Simulation summary

Ca4CdSi4Zn3 (#44)
functional: GGA-PBEsol
DOS near E_F (about ±0.4 eV): 0.258 states/eV per atom
Hill shear modulus: 41.51 GPa
Hill Young's modulus E_H: 100.0 GPa
maximum phonon frequency at Γ (simulation cell): 339.2 cm-1
Hill-averaged Poisson ratio: 0.205
longitudinal acoustic velocity (polycrystalline average): 5.396 km/s

Ge5SiSn4 (#44)
functional: r²SCAN+rVV10
DOS near E_F (about ±0.4 eV): 0.073 states/eV per atom
enthalpy of mixing ΔH_mix from the Imm2 end members Sn2Si3 and Sn2Ge3: -0.902 meV/atom

Co9Ta2Ti (#164), under biaxial strain of +1.5% in the (0001) plane
functional: GGA-PBEsol
DOS near E_F (about ±0.4 eV): 1.241 states/eV per atom
energy relative to the unstrained structure: 8.862 meV/atom
average of the two in-plane principal stresses (tension taken as positive): 7.961 GPa

AlPt (P4/mmm)
functional: GGA-PBEsol
DOS near E_F (about ±0.4 eV): 0.343 states/eV per atom
maximum phonon frequency at Γ (simulation cell): 292.3 cm-1

AgPt (#123), (1,1) superlattice
functional: HSEsol+SOC
DOS near E_F (about ±0.4 eV): 0.469 states/eV per atom

As2Ga5InN4 (#1)
functional: r²SCAN
DOS near E_F (about ±0.4 eV): 0.037 states/eV per atom

Cr2V3W7 (#71), under biaxial strain of +2.4% in the (100) plane
functional: r²SCAN
DOS near E_F (about ±0.4 eV): 0.519 states/eV per atom
energy relative to the unstrained structure: 21.63 meV/atom
average of the two in-plane principal stresses (tension taken as positive): 9.426 GPa

In2PSb (C2/m)
functional: GGA-PBEsol
DOS near E_F (about ±0.4 eV): 0.447 states/eV per atom

MoWRh6 (P-6m2)
functional: rSCAN
DOS near E_F (about ±0.4 eV): 0.752 states/eV per atom

AgAuW10 (#12)
functional: r²SCAN-L
DOS near E_F (about ±0.4 eV): 0.665 states/eV per atom

MgCu2O3 (Pmmn)
functional: TM
DOS near E_F (about ±0.4 eV): 0.355 states/eV per atom

Ti4SSe7 (P3m1)
functional: rVV10
DOS near E_F (about ±0.4 eV): 0.404 states/eV per atom
Hill shear modulus: 23.05 GPa
Hill Young's modulus E_H: 57.69 GPa
elastic stiffness constant C11: 108.1 GPa
elastic stiffness constant C12: 26.78 GPa
elastic stiffness constant C13: 17.68 GPa

AgAuCu2Si4Sr2 (#21)
functional: HSE
DOS near E_F (about ±0.4 eV): 0.266 states/eV per atom
Hill shear modulus: 50.63 GPa
Hill Young's modulus E_H: 126.6 GPa
maximum phonon frequency at Γ (simulation cell): 385.8 cm-1
enthalpy of mixing ΔH_mix from the I-4m2 end members SrAuCuSi2 and SrAgCuSi2: -1.192 meV/atom
Hill-averaged Poisson ratio: 0.250

BaNi2O7Ti2 (#139)
functional: AM05
remark: not the ground state
DOS near E_F (about ±0.4 eV): 0.276 states/eV per atom
spin polarization near E_F: -6.74 %
highest spin magnetic moment among all atomic sites: 1.384 μB

Ni8PdPt (#83)
functional: r²SCAN
DOS near E_F (about ±0.4 eV): 1.164 states/eV per atom
spin polarization near E_F: -73.29 %
maximum phonon frequency at Γ (simulation cell): 269.8 cm-1
highest spin magnetic moment among all atomic sites: 0.829 μB
enthalpy of mixing ΔH_mix from the I4/m end members PtNi4 and PdNi4: 0.675 meV/atom

Mg6Ga3Si2Ge (C2), -2.4% biaxial strain in the (001) plane
functional: r²SCAN+SOC
DOS near E_F (about ±0.4 eV): 0.176 states/eV per atom
energy relative to the unstrained structure: 10.54 meV/atom
average of the two in-plane principal stresses (tension taken as positive): -3.597 GPa

WSe2 (P42/mnm)
functional: OFR2
DOS near E_F (about ±0.4 eV): 0.615 states/eV per atom

AlGaGe2Nb8 (#89)
functional: r²SCAN
DOS near E_F (about ±0.4 eV): 0.675 states/eV per atom
maximum phonon frequency at Γ (simulation cell): 394.2 cm-1

MoS2Se6Ti2W (#25), +2% equibiaxial strain in (010), other strain components zero
functional: r²SCAN
DOS near E_F (about ±0.4 eV): 0.507 states/eV per atom

LaCoO3 (R-3c)
functional: GGA-PBEsol
DOS near E_F (about ±0.4 eV): 0.685 states/eV per atom
maximum phonon frequency at Γ (simulation cell): 625.7 cm-1

Ag2MgY (#123)
functional: r²SCAN
DOS near E_F (about ±0.4 eV): 0.546 states/eV per atom
maximum phonon frequency at Γ (simulation cell): 213.1 cm-1

FeHfMnP2 (#22)
functional: GGA-PBEsol
DOS near E_F (about ±0.4 eV): 0.599 states/eV per atom
maximum phonon frequency at Γ (simulation cell): 485.7 cm-1

In2Ni3Sn (#155)
functional: BEEF-vdW
DOS near E_F (about ±0.4 eV): 0.548 states/eV per atom

AlB2-type scandium diboride
functional: r²SCAN
DOS near E_F (about ±0.4 eV): 0.273 states/eV per atom
Hill shear modulus: 202.2 GPa
Hill Young's modulus E_H: 451.5 GPa
elastic stiffness constant C11: 509.5 GPa
elastic stiffness constant C12: 48.66 GPa
elastic stiffness constant C13: 65.64 GPa
experimental value: Young's modulus 480 GPa (experiment quoted from Levchenko et al.)

V2Ir3Al (P4/mmm)
functional: HISS
DOS near E_F (about ±0.4 eV): 0.510 states/eV per atom

CdLa3Sn2Zn (#44)
functional: r²SCAN
DOS near E_F (about ±0.4 eV): 0.774 states/eV per atom
maximum phonon frequency at Γ (simulation cell): 210.2 cm-1

Hf3InN4 (#221)
functional: r²SCAN
DOS near E_F (about ±0.4 eV): 0.257 states/eV per atom
Hill shear modulus: 125.6 GPa
Hill Young's modulus E_H: 321.1 GPa
maximum phonon frequency at Γ (simulation cell): 483.5 cm-1
enthalpy of mixing ΔH_mix from the Fm-3m end members HfN and InN: 137.6 meV/atom
Hill-averaged Poisson ratio: 0.279

AlB2-type vanadium diboride (#191)
functional: HISS+SOC
DOS near E_F (about ±0.4 eV): 0.264 states/eV per atom

Al2Ga2SrY (#44)
functional: GGA-PBEsol
DOS near E_F (about ±0.4 eV): 0.506 states/eV per atom
Hill shear modulus: 46.75 GPa
Hill Young's modulus E_H: 113.5 GPa
maximum phonon frequency at Γ (simulation cell): 332.2 cm-1
Hill-averaged Poisson ratio: 0.214
longitudinal acoustic velocity (polycrystalline average): 5.085 km/s

Al3IrTa2 (#194)
functional: mBEEF
DOS near E_F (about ±0.4 eV): 0.483 states/eV per atom

AlGeY (#11)
functional: N12
DOS near E_F (about ±0.4 eV): 0.295 states/eV per atom

manganese distannide (MnSn2) (#140)
functional: WC
DOS near E_F (about ±0.4 eV): 0.698 states/eV per atom
spin polarization near E_F: -21.92 %
highest spin magnetic moment among all atomic sites: 2.722 μB
experimental value: ordered moment 2.33 μB (tetragonal, for Mn, 4.2 K)